Computed values

We ran MACE-MPA-0 (machine-learned potential) on Mg2Rh4GaSi (space group P4/mmm) (remark: without LO-TO splitting) and found that its highest-frequency Γ mode without LO–TO splitting is 338 cm^-1.
We ran HSE06+D3(BJ) on 1T-tantalum diselenide (remark: without LO-TO splitting) and found that its highest-frequency Γ mode without LO–TO splitting is 289 cm^-1.
When tetragonal intermetallic RuRh2Zn (space group P4/mmm, tetragonal) is calculated with DFT (PBEsol) (remark: without LO-TO splitting), the highest-frequency Γ mode without LO–TO splitting is 256 cm^-1.
We ran PET-OMat-S (machine-learned potential) on NiMoO3 (space group R-3) (-2% biaxial strain in the (0001) plane) (remark: doubtful: it relaxed to a cell whose proportions differ from the given one's by over 8%; without LO-TO splitting) and found that its highest-frequency Γ mode without LO–TO splitting is 623 cm^-1.
We ran hybrid DFT (HSE06) on tetragonal potassium lithium oxide (KLiO) (space group P4/nmm, tetragonal) (remark: without LO-TO splitting) and found that its highest-frequency Γ mode without LO–TO splitting is 563 cm^-1.
When tetragonal Ba2MnZn2P2O2 (space group I4/mmm, tetragonal) (fixed Ba2MnZn2As2O2 cell) is calculated with DFT (PBEsol) (remark: without LO-TO splitting), the highest-frequency Γ mode without LO–TO splitting is 374 cm^-1.
We ran PET-OMAD-S (machine-learned potential) on rhombohedral intermetallic PtRh (space group R-3m, rhombohedral) (remark: without LO-TO splitting) and found that its highest-frequency Γ mode without LO–TO splitting is 225 cm^-1.
When trigonal InAl3P3Sb (space group P3m1, trigonal) (fixed InAl3P3As cell) is calculated with MACE-MPA-0 (machine-learned potential) (remark: without LO-TO splitting), the highest-frequency Γ mode without LO–TO splitting is 474 cm^-1.
We ran hybrid DFT (HSE06) on Fe3PtPd2 (space group Cmmm) (remark: doubtful: it relaxed to a cell whose proportions differ from the given one's by over 8%; without LO-TO splitting) and found that its highest-frequency Γ mode without LO–TO splitting is 229 cm^-1.
Experiment gives NbAs (non-centrosymmetric body-centred tetragonal (NbAs type), I41md) a highest zone-centre phonon of 268.2 cm⁻¹ (single crystal, 300 K, polarized micro-Raman). We ran hybrid DFT (HSE06) on NbAs (space group P4/nmm) (remark: without LO-TO splitting) and found that its highest-frequency Γ mode without LO–TO splitting is 241 cm^-1.
We ran AM05 on tetragonal copper silver chloride (CuAgCl2) (space group P-4m2, tetragonal) (remark: without LO-TO splitting) and found that its highest-frequency Γ mode without LO–TO splitting is 230 cm^-1.
We ran DFT (PBEsol) on orthorhombic scandium gallium aluminum nitride (ScGaAl2N4) (space group Cmmm, orthorhombic) (ε_[100] = -0.75%, uniaxial) (remark: without LO-TO splitting) and found that its highest-frequency Γ mode without LO–TO splitting is 737 cm^-1.
We ran DFT (r2SCAN) on Sn2Ge5Si (space group P3m1) (remark: without LO-TO splitting) and found that its highest-frequency Γ mode without LO–TO splitting is 379 cm^-1.
When rhombohedral intermetallic LaCo2Al (space group R-3m, rhombohedral) (fixed LaPd2Al cell) is calculated with HSE12s (remark: doubtful; without LO-TO splitting), the highest-frequency Γ mode without LO–TO splitting is 295 cm^-1.
We ran PET-OMat-S (machine-learned potential) on CuNiO2 (space group C2/m) (+1% biaxial strain in the (001) plane) (remark: without LO-TO splitting) and found that its highest-frequency Γ mode without LO–TO splitting is 532 cm^-1.
Experiment gives unstrained PbO2 (P42/mnm) a highest zone-centre phonon of 653 cm⁻¹ (Raman). We ran DFT (r2SCAN) on rutile lead(IV) oxide (ε = +1.5% along [100], all other strain components zero) (remark: without LO-TO splitting) and found that its highest-frequency Γ mode without LO–TO splitting is 623 cm^-1.
We ran DFT (PBEsol) on MnAu2 (space group I4/mmm) (remark: without LO-TO splitting) and found that its highest-frequency Γ mode without LO–TO splitting is 189 cm^-1.
When cubic intermetallic Ba2SrNa (space group F-43m, cubic) is calculated with hybrid DFT (HSE06) (remark: without LO-TO splitting), the highest-frequency Γ mode without LO–TO splitting is 94 cm^-1.
When trigonal barium osmium oxide (BaOs2O6) (space group P-31m, trigonal) is calculated with DFT (PBEsol) (remark: without LO-TO splitting), the highest-frequency Γ mode without LO–TO splitting is 662 cm^-1.
We ran PET-OMat-S (machine-learned potential) on tetragonal intermetallic TiRh2Al3 (space group P4/mmm, tetragonal) (+0.75% (001) biaxial strain) (remark: without LO-TO splitting) and found that its highest-frequency Γ mode without LO–TO splitting is 364 cm^-1.
We ran DFT (PBEsol) on rhombohedral intermetallic V6Mo (space group R-3, rhombohedral) (+1.5% (0001) biaxial strain) (remark: without LO-TO splitting) and found that its highest-frequency Γ mode without LO–TO splitting is 251 cm^-1.
We ran PET-OMat-S (machine-learned potential) on orthorhombic Ti2Rh4SiGe (space group Cmmm, orthorhombic) (+1.5% biaxial strain in (001), no Poisson relaxation) (remark: without LO-TO splitting) and found that its highest-frequency Γ mode without LO–TO splitting is 316 cm^-1.
We ran DFT-LDA on Mg7Zn (space group Fm-3m) (remark: without LO-TO splitting) and found that its highest-frequency Γ mode without LO–TO splitting is 299 cm^-1.
We ran DFT (r2SCAN) on tetragonal intermetallic Mg2Zr2Li (space group I4/mmm, tetragonal) (remark: without LO-TO splitting) and found that its highest-frequency Γ mode without LO–TO splitting is 394 cm^-1.